Computed values

According to DFT (r2SCAN), ordered Sc₀.₅Al₀.₅N (space group Pmmn, No. 59) (uniaxial strain ε = +1.5% along [100]) has a volume of 10.0 Å³ per atom. According to DFT (r2SCAN), Tl₂BaSe₄ (space group Cccm, No. 66) has a volume of 32.9 Å³ per atom. Experiment gives unstrained SiC (8-layer polytype, P63mc) a volume of 10.34 Å³/atom (diffraction). At the DFT-LDA level, 8H-silicon carbide (space group P6₃mc, No. 186) (uniaxial strain ε = -3% along [11̄00]) shows a volume of 10.0 Å³ per atom. At the hybrid DFT (HSE06) level, HgInI (space group F-43m) shows a volume of 42.2 Å³ per atom. According to PET-OMAD-S (machine-learned potential), Li2LaAlO4 (space group I-42m) has a volume of 11.5 Å³ per atom. According to rev-vdW-DF2, NiAu2CuSn2 (space group Immm) (at 8 GPa) has a volume of 16.7 Å³ per atom. At the OFR2 level, SnGe₆C (space group P3m1, No. 156) shows a volume of 21.2 Å³ per atom. According to DFT (PBEsol), Al₃InSb₂As₂ (space group Amm2, No. 38) has a volume of 27.1 Å³ per atom.